First-principles data

## Ti3Mo5 (space group C2/m), (010) surface, 6.7 Å film
DFT-r2SCAN results
surface energy: 2.60 J/m²

## Rb₂NbSeCl₅ (space group I4mm), neutral Nb vacancy (V_{Nb}), 36-atom supercell, referenced to the pure elements
BEEF-vdW results
remark: doubtful: it includes the strain energy of another functional's geometry
formation energy: 4.94 eV

## NbCo₄Au (space group F4̄3m), neutral H interstitial (Hᵢ), 24-atom supercell, referenced to the pure elements
DFT-PBEsol results
formation energy: 0.23 eV

## CoNi₂Cu (100) surface (space group I4/mmm), film 7.0 angstroms in thickness
DFT-PBEsol results
magnetic moment: 0.76 μB per atom

## CdCu₂O₃ (space group P2/m)
BLYP results
computed band gap: 0.00 eV

## SrRh₂Ga₂ (space group I4/mmm)
DFT-PBEsol results
volume: 18.8 Å³ per atom

## Zr3N2 (space group R-3c), neutral B interstitial, 30-atom cell
DFT-r2SCAN results
largest shift of a host atom: 0.137 Å

## La₂Ni₂Zn (100) surface (space group Immm), film 8.6 angstroms in thickness
DFT-HSE06 results
computed band gap: 0.00 eV

## CdSnBi₂ (110) surface (space group I4̄2d), film 4.7 angstroms in thickness
DFT-r2SCAN results
mean distance to the nearest neighbour: 2.843 Å
distance between the film's outermost nuclei: 3.506 Å
shortest distance between two atoms: 2.825 Å

## CsBi₂Br₇ (space group P1̄), neutral Br interstitial (Brᵢ), 40-atom supercell, referenced to the pure elements
r2SCAN+rVV10 results
remark: doubtful: it includes the strain energy of another functional's geometry
formation energy: 0.47 eV

## BaRhPd2Ga4 (space group R-3m), (11-20) surface, 8.5 Å film
vdW-DF-cx results
work function: 3.51 eV

## MgAsSe₃ (space group R3̄)
SCAN+rVV10 results
onset of strong absorption (10 per μm): 2.198 eV
reflectance at 589 nm: 32.21 %
refractive index at 589 nm: 3.608
extinction coefficient at 589 nm: 0.231
refractive index at 193 nm: 2.508
extinction coefficient at 193 nm: 1.649

## Ti₃Sn (space group Pm3̄n), substitutional Sb impurity at the Sn site (Sb_{Sn}), site fraction 1/8
DFT-r2SCAN results
lattice constant a: 5.224 Å
mean distance from the doped site to its 12 nearest neighbours: 2.896 Å
change in volume per atom: -0.181 %

## americium trichloride (0001) surface (space group P6₃/m), film 8.2 angstroms in thickness
PBEsol+U results
electron affinity: 5.30 eV

## PbSnS₂ (space group P2₁/c), 2D sheet, 1 layer thick
DFT-HSE06 results
computed smallest direct gap: 2.344 eV

## Mg₃CrN₄ (space group Pmn2₁)
PET-OMat-S (machine-learned potential) results
shear modulus (Hill average): 56.95 GPa
Young's modulus (Hill average): 148.1 GPa
Poisson's ratio (Hill average): 0.300

## MgRu₂Al₃ (space group P4/mmm)
r2SCAN+D3(BJ)-ATM+SOC results
formation energy: -0.57 eV per atom

## BaRh₂In (101̄0) surface (space group R3̄m), film 8.0 angstroms in thickness
DFT-PBEsol results
computed band gap: 0.00 eV

## Y2ZrO5 (space group C2/c), neutral Y interstitial, 32-atom cell
DFT-r2SCAN results
net spin moment of the cell: 1 μB
largest spin moment on one atom: 0.173 μB

## Sc₄GaC₂Sb (space group P6̄m2)
r2SCAN+SOC results
remark: doubtful: it includes the strain energy of another functional's geometry
formation energy: -0.80 eV per atom

## NiPt (space group P2/m)
DFT-r2SCAN results
density of states within about 0.4 eV of the Fermi level: 0.891 states/eV per atom
spin polarisation near the Fermi level: -50.50 %
largest spin moment on one atom: 0.973 μB
lab value: Ni0.5Pt0.5 (alloy, Fm-3m): ordered moment 0.28 μB (for Ni, magnetic diffuse neutron scattering)

## MgSc₃In (001) surface (space group Cmcm), film 4.6 angstroms in thickness
vdW-DF-cx results
remark: doubtful: it includes the strain energy of another functional's geometry
surface energy: 1.36 J/m²

## molybdenum(IV) telluride (space group P6₃mc), 2D sheet, 1 layer thick
DFT (LDA) results
electron affinity: 3.90 eV
lab value: MoTe2 (P63/mmc): electron affinity 4.14 eV (film, 5.6 nm, UPS valence edge combined with the Tauc gap)

## Cd₃Hg₄Te₇ (space group Cm)
DFT-HSE06 results
computed widest gap near the Fermi level: 0.514 eV
computed gap between filled and empty levels: 0.514 eV